At the PET-OMAD-S+D3(BJ) (machine-learned potential) level, C2HfSi [P6_3mc, no. 186] (remark: without LO-TO splitting) shows a top zone-centre optical mode of 848 cm-1. According to SevenNet-l3i5 (machine-learned potential), strontium carbonate (SrCO3) [Ama2, no. 40] (remark: without LO-TO splitting) has a top zone-centre optical mode of 1492 cm-1. As measured, SrCO3 (Pnma) has a highest zone-centre phonon of 1546 cm⁻¹ (298 K, Raman spectroscopy). At the HISS level, Mg2BiSbO6 [R-3] (remark: without LO-TO splitting) shows a top zone-centre optical mode of 751 cm-1. At the r²SCAN level, MoPdW2 [P4/mmm, no. 123] (remark: without LO-TO splitting) shows a top zone-centre optical mode of 251 cm-1. At the LDA level, AgH6IrKRb [F-43m, no. 216] (remark: without LO-TO splitting) shows a top zone-centre optical mode of 2300 cm-1. According to GGA-PBEsol, AsBi2In4P [I-4, no. 82] ((001)-plane biaxial strain: +1.5%) (remark: without LO-TO splitting) has a top zone-centre optical mode of 286 cm-1. At the GGA-PBEsol level, Al3As2P [I-4m2, no. 119] (P = 2 GPa) (remark: without LO-TO splitting) shows a top zone-centre optical mode of 434 cm-1. At the HSE12s level, Ni2SnIn [P4/mmm] (remark: without LO-TO splitting) shows a top zone-centre optical mode of 195 cm-1. At the PET-OMat-S (machine-learned potential) level, CdS5Zn4 [R3m, no. 160] (remark: without LO-TO splitting) shows a top zone-centre optical mode of 332 cm-1. According to r²SCAN, MgZn3Se2Te2 [Pm] (remark: without LO-TO splitting) has a top zone-centre optical mode of 281 cm-1. At the HSE level, AlIn2LaO6 [R-3, no. 148] (remark: without LO-TO splitting) shows a top zone-centre optical mode of 614 cm-1. According to GFN1-xTB (tight binding), Al6As5Sb [P-4m2, no. 115] (remark: without LO-TO splitting) has a top zone-centre optical mode of 390 cm-1. According to HSE, In2Al2NP3 [Pmm2] (+3% uniaxial strain along [010], other dimensions held) (remark: without LO-TO splitting) has a top zone-centre optical mode of 620 cm-1. At the PET-OMat-S (machine-learned potential) level, Cu6InRh3Sn2 [C2/m, no. 12] (applied [010]–[100] shear of +4.5%) (remark: without LO-TO splitting) shows a top zone-centre optical mode of 234 cm-1. According to HSE, AlSi2Y2 [Immm, no. 71] ((001)-plane biaxial strain: -0.5%) (remark: without LO-TO splitting) has a top zone-centre optical mode of 396 cm-1. At the HSE level, AgAl4LaMg [P4/mmm, no. 123] (keeping the LaAgMgIn4 lattice) (remark: without LO-TO splitting) shows a top zone-centre optical mode of 217 cm-1.